DFT results

## MoZrTi2Si4 (space group Pm), -3% [001] uniaxial strain
PET-OMAD-S (machine-learned potential) results
atomic volume: 14.8 Å^3/atom

## Ge5Si (space group P3m1)
MS2 results
atomic volume: 22.3 Å^3/atom

## TiMo2SiC4 (space group P3m1), P3m1 order with 40% unlike pairs
r2SCAN results
atomic volume: 12.2 Å^3/atom

## In2NSb (space group P-4m2)
r2SCAN results
atomic volume: 24.0 Å^3/atom

## Li2AuSb (space group F-43m)
PBE results
atomic volume: 18.0 Å^3/atom
experiment: volume = 16.71 Å³/atom (diffraction)

## MgSiNSb (space group P3m1), +1% [0001] uniaxial strain
revPBE results
atomic volume: 21.0 Å^3/atom

## Sn3C3Si2 (space group P3m1)
r2SCAN+rVV10+SOC results
atomic volume: 17.1 Å^3/atom

## Al3Pt2 (space group P-3m1), -2.4% equibiaxial strain in (0001)
r2SCAN results
atomic volume: 15.5 Å^3/atom